| Crystal | Space group | System | Method | Calculated electronic band gap [eV] | experiment |
|---|---|---|---|---|---|
| ordered Si0.5Ge0.5O2 | P21/c | - | HSEsol | 5.11 | - |
| In4BN4Sb | R3m | - | r2SCAN+rVV10 | 0.00 | - |
| NbSn2PtTe7Se | Pm | [001] axis strained by -2.25%, remaining dimensions unchanged | HSE06 hybrid DFT | 0.00 | - |
| Li2TeCl6 | P-31c | - | HSE12 | 4.01 | - |
| KVHFCl2 | Pmmm | - | optB88-vdW | 0.00 | - |
| Lu2CoCuO6 | R-3 | - | r2SCAN meta-GGA | 0.51 | - |
| cubic LaAlO3 | - | - | PBEsol+SOC | 3.40 | LaAlO3 (R-3c): band gap 5.6 eV (single crystal, optical measurement) |
| In2Ga2AlSb5 | C222 | - | MN12-SX | 0.47 | - |